DFT results

Measurements on unstrained PbO (Pbcm) find a volume of 19.22 Å³/atom (diffraction).
Task: estimate the rVV10 result for β-PbO [Pbcm] (-0.5% biaxial strain in the (100) plane).
Answer: cell volume per atom 19.9 Å3/atom